{"formula": "Mg3Se2S", "sg": "Pm", "xc": "PBEsol", "calculated smallest direct gap [eV]": 2.668}
{"formula": "gamma-Si3N4", "sg": "Fd-3m", "case": "(111) plane strained biaxially by -1.5%", "xc": "LDA", "calculated smallest direct gap [eV]": 3.239, "experimental value": "unstrained Si3N4 (c (cubic), Fd-3m): band gap 4.8 eV"}
{"formula": "AuS2Cl", "sg": "C222_1", "xc": "HSE06+D3", "calculated smallest direct gap [eV]": 1.901}
{"formula": "magnesium nickel oxide (Mg5Ni3O8)", "sg": "R-3m", "case": "120° spin configuration", "xc": "HSE06", "calculated smallest direct gap [eV]": 5.097, "max. atomic spin moment m_s [Bohr magnetons]": 1.708, "energy relative to the FM-initialized state [meV per Ni atom]": 9.490}
{"formula": "Zn5HgS6", "sg": "P1", "case": "on the lattice of Zn5HgSe6", "xc": "HSE06", "calculated smallest direct gap [eV]": 2.281, "median photon energy of the optical transitions [eV]": 7.008}
{"formula": "MgGa2SSe3", "sg": "P1", "case": "+2% uniaxial strain along [001]", "xc": "PBEsol", "calculated smallest direct gap [eV]": 1.921}
{"formula": "Nb2MoWS6Se2", "sg": "P1", "xc": "HSE06+D3(BJ)", "remark": "doubtful", "calculated smallest direct gap [eV]": 0.456}
{"formula": "Nb2TaCa4LiO12", "sg": "I4/mmm", "xc": "GW (G0W0@r²SCAN)", "calculated smallest direct gap [eV]": 4.488}
{"formula": "C10H24P2O4", "sg": "C2/m", "case": "uniaxially strained by -2% along [001]", "xc": "HSE06+D3(BJ)", "calculated smallest direct gap [eV]": 5.134}
{"formula": "C6H8N10O10", "sg": "P-1", "case": "+1.6% biaxial strain in the (010) plane", "xc": "B3PW91", "calculated smallest direct gap [eV]": 3.992}
{"formula": "chalcopyrite MgSiAs2", "sg": "I-42d", "case": "(100) plane strained biaxially by -1.5%", "xc": "LDA", "calculated smallest direct gap [eV]": 1.146, "experimental value": "unstrained MgSiAs2 (I-42d): optical gap 1.83 eV (at an unstated temperature)"}
{"formula": "indium gallium aluminum selenide (InGaAl4Se6)", "sg": "Cm", "case": "strained +3.38% in shear between [010] and [001]", "xc": "DSH", "calculated smallest direct gap [eV]": 2.906}